{"compound": "C15H14CuIN6O2", "space_group": "P-1", "method": "r2SCAN+rVV10", "ΔE_hull [meV atom⁻¹]": 370, "atomisation energy per atom [eV atom⁻¹]": 4.80, "D_calc [g/cm^3]": 2.03, "formation energy with SOC [eV atom⁻¹]": 0.032}
{"compound": "BaNbNiAs2", "space_group": "I-4m2", "method": "DFT (r2SCAN)", "magnetic moment [μB/atom]": 0.00}
{"compound": "Ba3InSe4Cl", "space_group": "I4/mcm", "method": "r2SCAN+rVV10", "V/N [Å³ per atom]": 30.6, "measured": "volume = 30.39 Å³/atom (153 K, diffraction)"}
{"compound": "Nb6GaSn", "space_group": "Pm-3", "method": "DFT (r2SCAN)", "⟨μ_spin(Nb)⟩ including induced moments [μB]": 0.28}
{"compound": "Sr6ZnN", "space_group": "C2/m", "method": "r2SCAN+rVV10", "plasma energy [eV]": 2.10, "square root of the mean-square Fermi velocity [×10⁵ m/s]": 3.26, "bulk resistivity × electron mean free path [×10⁻¹⁶ Ω m²]": 39.5, "minimum plasma energy ħω_p [eV]": 1.69, "ħω_p (max) [eV]": 2.44, "ρ_0λ along the best axis [×10⁻¹⁶ Ω m²]": 29.0}
{"compound": "Sr3Al2(SeO3)6", "space_group": "R-3c", "method": "DFT (r2SCAN)", "aluminum 3p occupation number per atom": 0.7, "occupied Al 3p band centre relative to the VBM [eV]": -4.85, "selenium 4p occupation number per atom": 2.1, "occupied Se 4p band centre relative to the VBM [eV]": -4.83, "oxygen 2p occupation number per atom": 5.0, "occupied O 2p band centre relative to the VBM [eV]": -2.64}
{"compound": "Ag3UBr2Cl6", "space_group": "C2/m", "method": "hybrid DFT (HSE06)", "theoretical bandgap [eV]": 1.88}
{"compound": "C23H14O", "space_group": "P-1", "method": "r2SCAN+rVV10", "electron m* at 15° relative to [011] [mₑ]": 1.3, "electron m* at 12° relative to [101] [mₑ]": 3.7, "electron m* at 17° relative to [11−1] [mₑ]": 35}
{"compound": "BaHfSi2O7", "space_group": "C2", "method": "DFT (r2SCAN)", "shear modulus [GPa]": 63.0, "Young's modulus [GPa]": 164, "negative ratio of transverse to axial strain": 0.30, "D_calc [g/cm^3]": 5.47, "bulk modulus B [GPa]": 131, "universal anisotropy factor A_U": 1.9}
{"compound": "La2InGa2", "space_group": "Cmmm", "method": "DFT (r2SCAN)", "unscreened intraband plasma energy [eV]": 3.00, "lowest unscreened intraband plasma energy over electric-field directions [eV]": 2.49, "lowest plasmon energy [eV]": 12.58, "plasmonic FOM (−Re ε/Im ε) at 633 nm": 0.02, "solar absorptivity of the opaque material [%]": 44, "daylight transmission at 10 nm thickness [%]": 22}
{"compound": "TiCuSiP", "space_group": "P4/nmm", "method": "DFT (r2SCAN)", "L*": 76, "CIELAB a* (+ red, − green)": 0.00, "CIE b*": 1, "CIELAB chroma C*": 1}
{"compound": "La3NiRh8", "space_group": "R-3m", "method": "DFT (r2SCAN)", "lanthanum 5d occupation number per atom": 2.2, "DOS-weighted average of E − E_F over occupied La 5d states [eV]": -2.51, "lanthanum 4f occupation number per atom": 0.2, "DOS-weighted average of E − E_F over occupied La 4f states [eV]": -1.69, "nickel 3d occupation number per atom": 8.7, "DOS-weighted average of E − E_F over occupied Ni 3d states [eV]": -1.63}